Calculated properties

lithium niobite (LiNbO₂), Co dopant on a Nb site (Co_Nb), 12.5% Co
functional: HISS
calculated widest gap near the Fermi level: 0.855 eV
calculated gap between filled and empty levels: 0.855 eV
net spin moment of the cell: 4 μB
largest spin moment on one atom: 2.422 μB

zinc-blende aluminum arsenide (F4̄3m)
functional: TPSSh
calculated widest gap near the Fermi level: 2.097 eV
calculated gap between filled and empty levels: 2.097 eV
experiment: band gap 2.16 eV

Ni₂AgCuAl₆(112̄0) surface (P3m1), 6.2 Å film
functional: DFT (r2SCAN)
remark: doubtful
density of states within about 0.2 eV of the Fermi level: 0.354 states/eV per atom

InGaP2 (P3m1), (11-20) surface, 8.0 Å film
functional: HSE06@PBE
calculated smallest direct gap: 2.439 eV
experiment: bulk Ga0.5In0.5P (alloy, F-43m): band gap 1.9 eV (298 K, direct, random alloy (disordered Ga/In))